First-principles data

## ordered Fe3Sn0.5Ge0.5 (P4/mmm, no. 123), lattice fixed to that of Fe6GaGe
MACE-MPA-0 (machine-learned potential) results
remark: without LO-TO splitting
highest zone-center phonon: 276 cm-1

## CaPdAu (Imma, no. 74)
PET-OMat-S (machine-learned potential) results
remark: without LO-TO splitting
highest zone-center phonon: 212 cm-1

## LiRhPdZn (F-43m, no. 216)
DFT-PBEsol results
remark: without LO-TO splitting
highest zone-center phonon: 422 cm-1

## SrLi2GeS2Se2 (C2, no. 5), biaxial ε∥ = +2%, (001) plane
DFT-PBEsol results
remark: without LO-TO splitting
highest zone-center phonon: 369 cm-1

## Ga3GeCN3 (Pm), at 4.5 GPa
DFT (r2SCAN) results
remark: without LO-TO splitting
highest zone-center phonon: 774 cm-1

## MgFeNi2C (P4/mmm), -0.5% uniaxial strain along [100]
DFT-PBEsol results
remark: without LO-TO splitting
highest zone-center phonon: 615 cm-1

## La2OsPd (Amm2, no. 38)
DFT-PBEsol results
remark: doubtful: two programs disagree under PBEsol; without LO-TO splitting
highest zone-center phonon: 139 cm-1

## CsLi2P (R-3m)
PET-MAD-S 1.6 (machine-learned potential) results
remark: without LO-TO splitting
highest zone-center phonon: 462 cm-1

## Ta7Mo (Cmmm), -2.4% biaxial strain in the (010) plane
PET-OMat-S (machine-learned potential) results
remark: without LO-TO splitting
highest zone-center phonon: 199 cm-1

## δ-AuSn (P63/mmc, no. 194), uniaxial strain ∥ [0001]: +0.5%
HSE12 results
remark: without LO-TO splitting
highest zone-center phonon: 152 cm-1

## Cs3H2F (Immm, no. 71)
DFT (r2SCAN) results
remark: without LO-TO splitting
highest zone-center phonon: 612 cm-1

## chalcopyrite AgAlS2, biaxial ε∥ = +1.2%, (110) plane
DFT (r2SCAN) results
remark: without LO-TO splitting
highest zone-center phonon: 436 cm-1

## Cs2RuClBr5 (I4mm)
DFT-PBEsol results
remark: without LO-TO splitting
highest zone-center phonon: 300 cm-1

## ordered Cd0.25Hg0.25Zn0.5O (R3m, no. 160)
SevenNet-0 (machine-learned potential) results
remark: without LO-TO splitting
highest zone-center phonon: 513 cm-1

## B2PAs (P-4m2), +3% shear strain between [100] and [001]
DFT-PBEsol results
remark: without LO-TO splitting
highest zone-center phonon: 773 cm-1

## Sr4OSe3 (Pmmm, no. 47)
MACE-MPA-0 (machine-learned potential) results
remark: without LO-TO splitting
highest zone-center phonon: 234 cm-1

## ordered In0.5Al0.5Se (R3m, no. 160)
DFT (r2SCAN) results
remark: without LO-TO splitting
highest zone-center phonon: 344 cm-1

## ordered Cd0.25Hg0.75S0.25Te0.75 (Amm2, no. 38)
AM05 results
remark: without LO-TO splitting
highest zone-center phonon: 227 cm-1

## Ta2Ni (P4/nmm, no. 129)
DFT-PBEsol results
remark: without LO-TO splitting
highest zone-center phonon: 219 cm-1

## TiPt6Pd (P4/mmm)
DFT (r2SCAN) results
remark: without LO-TO splitting
highest zone-center phonon: 197 cm-1

## In3GaO6 (R3)
DFT-PBEsol results
remark: without LO-TO splitting
highest zone-center phonon: 609 cm-1

## WAlS4 (Cmmm, no. 65), [100], [001] shear strain component = +1.8%
DFT (r2SCAN) results
remark: without LO-TO splitting
highest zone-center phonon: 443 cm-1

## ordered LiIn0.5Ga0.5Te2 (I-4, no. 82), under 8 GPa pressure
DFT (r2SCAN) results
remark: without LO-TO splitting
highest zone-center phonon: 483 cm-1

## ordered In0.2Ga0.6Al0.2As0.4Sb0.6 (Cm, no. 8), under 6 GPa pressure
PET-MAD-S 1.6 (machine-learned potential) results
remark: without LO-TO splitting
highest zone-center phonon: 366 cm-1

## Ti2IrAg (P4/mmm, no. 123), lattice fixed to that of Sc2IrAg
MACE-MPA-0 (machine-learned potential) results
remark: without LO-TO splitting
highest zone-center phonon: 211 cm-1

## MgCd5Te6 (C222, no. 21), [010], [001] shear strain component = +4.5%
hybrid DFT (HSE06) results
remark: without LO-TO splitting
highest zone-center phonon: 248 cm-1

## LiSrZnF6 (P312, no. 149)
DFT (r2SCAN) results
remark: without LO-TO splitting
highest zone-center phonon: 465 cm-1

## BiPO4 (I41/a)
DFT-PBEsol results
remark: without LO-TO splitting
highest zone-center phonon: 929 cm-1
experiment: BiPO4 (P21/c): highest zone-centre phonon 1076 cm⁻¹ (FTIR of powder)

## ordered In0.5Ga0.5Ni (P4/mmm, no. 123)
hybrid DFT (HSE06) results
remark: without LO-TO splitting
highest zone-center phonon: 203 cm-1

## InGa2Al3Sb6 (P3m1)
MACE-MPA-0 (machine-learned potential) results
remark: without LO-TO splitting
highest zone-center phonon: 288 cm-1

## 2H-VSe2 (P63/mmc)
HSE06+D3(BJ) results
remark: without LO-TO splitting
highest zone-center phonon: 391 cm-1

## Sc3InN4 (I4/mmm), at 1.5 GPa
DFT-PBEsol results
remark: without LO-TO splitting
highest zone-center phonon: 527 cm-1